Computed values

Crystal; Symmetry; System; experiment; Functional; Remark; Result
monoclinic magnesium wolframate; -; Zr_W, on 1 of 4 sublattice sites; undoped MgWO4 (P2/c): band gap = 4.95 eV (77 K, excitation threshold of thermally stimulated luminescence); DSH; doubtful; calculated largest spacing between adjacent energy levels near the Fermi level 3.694 eV
AuPSe4; P-1; Bi substituting for Se (site 3 of 4), 1 in 24; -; r2SCAN+D3(BJ); -; "calculated largest spacing between adjacent energy levels near the Fermi level 0.641 eV; calculated energy separation between the highest filled and lowest empty states 0.000 eV"
HfZrO4; I41md; neutral Hf vacancy, 24-atom cell; -; DD-r2SCANH; doubtful; calculated largest spacing between adjacent energy levels near the Fermi level 3.223 eV
rhombohedral BiAlO₃; -; Rh_Bi, on 1 of 8 sublattice sites; -; HSE06; -; "calculated largest spacing between adjacent energy levels near the Fermi level 3.481 eV; calculated energy separation between the highest filled and lowest empty states 3.481 eV"
orthorhombic strontium copper indium sulfide SrCuInS₃; Cmcm; -; -; LDA; -; "calculated largest spacing between adjacent energy levels near the Fermi level 0.419 eV; calculated energy separation between the highest filled and lowest empty states 0.419 eV"
orthorhombic KH₈N₃; C222₁; -; -; HSE06; -; "calculated largest spacing between adjacent energy levels near the Fermi level 3.614 eV; calculated energy separation between the highest filled and lowest empty states 3.614 eV"
bridgmanite (magnesium metasilicate); -; Ga_Mg, on 1 of 8 sublattice sites; undoped MgSiO3 (enstatite, Pbca): band gap = 8.8 eV (300 K, normal-incidence specular reflectance); HSE06; -; "calculated largest spacing between adjacent energy levels near the Fermi level 4.492 eV; calculated energy separation between the highest filled and lowest empty states 1.566 eV; total spin magnetic moment of the cell 1 Bohr magnetons; largest atomic spin magnetic moment 0.305 Bohr magnetons"
Cd5SSe4; I-4m2; -; -; HSE06; -; "calculated largest spacing between adjacent energy levels near the Fermi level 1.587 eV; calculated energy separation between the highest filled and lowest empty states 1.587 eV"
monoclinic BaWO₄ (barium tungsten oxide); C2/c; Co_W, on 1 of 4 sublattice sites; -; N12-SX; doubtful; calculated largest spacing between adjacent energy levels near the Fermi level 2.276 eV
CdZn5S3Se3; Cm; -; -; DD-r2SCANH; -; "calculated largest spacing between adjacent energy levels near the Fermi level 3.040 eV; calculated energy separation between the highest filled and lowest empty states 3.040 eV"
monoclinic mercury zinc sulfide HgZn₃S₄; Pm; -; -; HSE06; -; "calculated largest spacing between adjacent energy levels near the Fermi level 2.222 eV; calculated energy separation between the highest filled and lowest empty states 2.222 eV"
rhombohedral cadmium zinc telluride CdZn₅Te₆; R3; Al_Zn (site 3 of 3), on 1 of 20 sublattice sites; -; vdW-DF-cx; -; "calculated largest spacing between adjacent energy levels near the Fermi level 1.190 eV; calculated energy separation between the highest filled and lowest empty states 0.000 eV"
GaAlPAs; Pmm2; neutral Al-on-P antisite, 32-atom cell; -; PBEsol; -; "calculated largest spacing between adjacent energy levels near the Fermi level 0.316 eV; calculated energy separation between the highest filled and lowest empty states 0.000 eV"
monoclinic CaWO₄ (calcium wolframate); C2/c; Hf_Ca, on 1 of 4 sublattice sites; -; HSE06; -; "calculated largest spacing between adjacent energy levels near the Fermi level 2.937 eV; calculated energy separation between the highest filled and lowest empty states 0.444 eV; total spin magnetic moment of the cell 2 Bohr magnetons; largest atomic spin magnetic moment 0.794 Bohr magnetons"
monoclinic AlPSe₃; C2/m; -; -; HSE06+D3(BJ); -; "calculated largest spacing between adjacent energy levels near the Fermi level 1.395 eV; calculated energy separation between the highest filled and lowest empty states 1.395 eV"
CsBeCl3; C2/m; Br substituting for Cl (3-fold site), 1 in 18; -; SCAN+rVV10; -; "calculated largest spacing between adjacent energy levels near the Fermi level 6.018 eV; calculated energy separation between the highest filled and lowest empty states 6.018 eV"
Mg3Pb5S7Se; Cm; neutral Se-on-Pb antisite (site 2 of 5), 48-atom cell; -; M11; -; "calculated largest spacing between adjacent energy levels near the Fermi level 5.198 eV; calculated energy separation between the highest filled and lowest empty states 5.198 eV"
trigonal strontium magnesium sulfide Sr₂MgS₃; P3̄m1; -; -; DD-PBE0; -; "calculated largest spacing between adjacent energy levels near the Fermi level 3.921 eV; calculated energy separation between the highest filled and lowest empty states 3.921 eV"
wurtzite CdTe; P63mc; Si substituting for Cd, 1 in 18; CdTe (P63mc): band gap = 1.47 eV (film, UV-Vis absorption); r²SCAN; -; "calculated largest spacing between adjacent energy levels near the Fermi level 0.632 eV; calculated energy separation between the highest filled and lowest empty states 0.632 eV"
orthorhombic Cd₄S₂SeTe; Amm2; S_Te×, supercell size: 32 atoms; -; HSE06@PBE; -; "calculated largest spacing between adjacent energy levels near the Fermi level 1.100 eV; calculated energy separation between the highest filled and lowest empty states 1.100 eV"
tetragonal silver mercuric iodide; -; V_Hg×, supercell size: 35 atoms; Ag2HgI4 (I-4): band gap = 2.45 eV (nanostructure, diffuse reflectance); PBEsol; -; "calculated largest spacing between adjacent energy levels near the Fermi level 1.132 eV; calculated energy separation between the highest filled and lowest empty states 0.000 eV"
tetragonal hafnium vanadium tungsten oxide HfV₂WO₁₀; P4; Nb_V, on 1 of 4 sublattice sites; -; r²SCAN; -; "calculated largest spacing between adjacent energy levels near the Fermi level 1.388 eV; calculated energy separation between the highest filled and lowest empty states 1.388 eV"
monoclinic Sc₂Bi₃SbTe₉; Cm; -; -; SCAN; -; "calculated largest spacing between adjacent energy levels near the Fermi level 0.936 eV; calculated energy separation between the highest filled and lowest empty states 0.936 eV"
orthorhombic CuSiO₃ (copper(II) metasilicate); Pmma; -; CuSiO3 (dehydrated dioptase, R-3): band gap = 3.52 eV (powder, 300 K, UV-VIS reflectance); evGW0@r2SCAN; "not the ground state; doubtful"; calculated largest spacing between adjacent energy levels near the Fermi level 5.671 eV